Calculated properties

At the r2SCAN+D3(BJ) level, MgTi$_{2}$Cu$_{3}$ (space group P4/mmm, No. 123) shows a volume of 14 Å³ per atom. At the r2SCAN+D3(BJ)-ATM level, MgS (space group R3m) shows a volume of 22 Å³ per atom. As measured, MgS (Fm-3m) has a volume of 17.61 Å³/atom (diffraction). At the SevenNet-0 (machine-learned potential) level, Sr$_{4}$ZnIn (space group P4/mmm, No. 123) shows a volume of 40 Å³ per atom. According to GGA-PBEsol, HfAl2Si (space group I4/mmm) has a volume of 16 Å³ per atom. According to HSE, Sr$_{2}$CaInC (space group P4/mmm, No. 123) has a volume of 31 Å³ per atom. According to GGA-PBEsol, TiTa3 (space group P4/mmm) has a volume of 17 Å³ per atom. At the AM05 level, BaPtIn5 (space group P4/mmm) shows a volume of 25 Å³ per atom. At the r²SCAN level, SnGe$_{4}$Si (space group Imm2, No. 44) (3 GPa) shows a volume of 23 Å³ per atom. At the HSE level, ordered HgS$_{0.25}$Se$_{0.25}$Te$_{0.5}$ (space group R3m, No. 160) shows a volume of 31 Å³ per atom. At the mBEEF level, Ba2CaRuS6 (space group I4/m) shows a volume of 24 Å³ per atom. At the PET-OMat-S (machine-learned potential) level, Mg$_{2}$CoZn$_{2}$Cu (space group C2/m, No. 12) shows a volume of 15 Å³ per atom. According to optPBE-vdW, RhPtAl2 (space group P4/mmm) has a volume of 14 Å³ per atom.